DFT results

At the GFN1-xTB (tight binding) level, SnGe5C2 in R3m, #160 (biaxially strained by -1.5% in the (0001) plane) shows a volume of 19.0 Å³/atom.
According to vdW-DF-C09, Na4H2O2BrCl in Pm, #6 has a volume of 15.8 Å³/atom.
At the r²SCAN level, B8As7P in P3m1, #156 shows a volume of 13.4 Å³/atom.
According to r²SCAN, Pb4SeTe3 in P4/mmm has a volume of 33.6 Å³/atom.
According to GGA-PBEsol, ZnY2O4 in Fd-3m has a volume of 14.0 Å³/atom.
According to r²SCAN, MnAg2AuS4 (manganese silver gold sulfide) in I-42m, #121 has a volume of 21.6 Å³/atom.
According to BLYP, Mg2Cd3ZnO6 (magnesium cadmium zinc oxide) in C2, #5 has a volume of 18.1 Å³/atom.
According to HSE, Sn3Si7 (tin silicide) in Imm2, #44 has a volume of 24.0 Å³/atom.
At the r²SCAN level, MgPb4S5 (magnesium lead sulfide) in R3m, #160 shows a volume of 31.8 Å³/atom.
At the GGA-PBEsol level, BaAuIn3 intermetallic in I4mm, #107 (biaxially strained by -2% in the (110) plane) shows a volume of 26.5 Å³/atom.
At the GGA-PBEsol level, L12 Ir3Ti (at 20 GPa) shows a volume of 13.3 Å³/atom. Measurements on Ir3Ti (Pm-3m) at ambient pressure find a volume of 14.36 Å³/atom (diffraction).
According to GGA-PBEsol, Zn6Cu2Ag2LuLa in Imm2, #44 has a volume of 16.8 Å³/atom.
At the PET-OMAD-S (machine-learned potential) level, MgCu2HfTe4 (magnesium copper hafnium telluride) in I-42m, #121 shows a volume of 29.2 Å³/atom.
According to HSE, In4PAsSb2 in Cm, #8 has a volume of 31.0 Å³/atom.
According to SevenNet-0 (machine-learned potential), YGa3N4 (yttrium gallium nitride) in Pmm2, #25 has a volume of 13.3 Å³/atom.
According to r²SCAN, B4AsSb3 in R3m, #160 has a volume of 17.0 Å³/atom.
According to r²SCAN, Cd5S4Se in Cm, #8 (uniaxial [010] strain of +1.5%) has a volume of 26.1 Å³/atom.
According to LDA, AsSeBr in R3m, #160 has a volume of 24.5 Å³/atom.
According to HISS, Pt3Si2 (platinum silicide) in Cmcm, #63 has a volume of 14.7 Å³/atom.
According to SG4, CuBaSeF in P4/nmm, #129 has a volume of 19.6 Å³/atom.
According to vdW-DF3-opt1, CaSr2Sb2 (calcium strontium antimonide) in P-3m1, #164 has a volume of 35.4 Å³/atom.
At the r²SCAN level, Ti2TaWC4 (titanium tantalum tungsten carbide) in P2/m, #10 shows a volume of 10.4 Å³/atom.
According to HSE, BaIn5 intermetallic in P6/mmm, #191 has a volume of 29.7 Å³/atom.
According to rVV10, InBi2SbTe6 in Cm, #8 has a volume of 34.9 Å³/atom.
At the PET-OMAD-S (machine-learned potential) level, Si2Ge3 in Imma, #74 shows a volume of 21.5 Å³/atom.
According to r²SCAN, Na2Ge2O5 in C2/m, #12 has a volume of 13.0 Å³/atom.
At the LDA level, Al2GeTe in I-42d, #122 shows a volume of 26.0 Å³/atom.
According to HSE, anti-ThCr2Si2-type BiGd2O2 (biaxially strained by +2% in the (001) plane) has a volume of 21.5 Å³/atom.
According to GGA-PBEsol, Pb7S5Se2 in R3m, #160 has a volume of 28.2 Å³/atom.
At the GGA-PBEsol level, Mg2Zn3CdS2Se4 in P1 shows a volume of 23.3 Å³/atom.
According to r²SCAN, RbPBr6 in C2/m (+3% biaxial strain in the (001) plane) has a volume of 36.3 Å³/atom.
According to r²SCAN-L, NaCl-type ScSe (biaxially strained by +1.5% in the (110) plane) has a volume of 20.7 Å³/atom. In the lab, unstrained ScSe (Fm-3m) shows a volume of 20.09 Å³/atom (diffraction).